At the PBEsol0+SOC level, SrHfF6 [Fm-3m] (with the lattice vectors of CaHfF6) shows a computed smallest direct gap of 10.43 eV.
According to LDA, MgZnO2 [C2/m] (-3% uniaxial strain along [010]) has a computed smallest direct gap of 2.466 eV. In experiments on MgZnO2 (alloy, P63mc), the band gap is 4.5 eV (film).